Compound & Symmetry & Functional & Remark & Formation energy from the elements [eV/atom] & experimental value \\
\hline
indium gallium aluminum arsenide In2Ga3AlAs6 & P3m1, #156 & DFT (r2SCAN) & - & -0.43 & - \\
intermetallic KCdBi & P4/nmm, #129 & SevenNet-0 (machine-learned potential) & - & -0.35 & - \\
WTa3Si2Ge2 & Pm & DFT (PBEsol) & - & -0.20 & - \\
Sc2Ge3Te6 & R3m, #160 & rVV10 & doubtful: it includes the strain energy of another functional's geometry & -0.55 & - \\
intermetallic Ni3Fe & Pmmn, #59 & DFT (PBE) & - & -0.07 & - \\
copper indium fluoride CuInF4 & Cmmm, #65 & DFT (PBE) & - & -2.00 & - \\
lutetium scandium aluminum oxide LuScAl2O6 & R3, #146 & DFT (r2SCAN) & - & -3.59 & - \\
gallium monophosphide & P63/mmc, #194 & DFT (PBE) & - & 0.01 & GaP (F-43m): formation enthalpy -100 kJ/mol (298 K, thermochemical tables) \\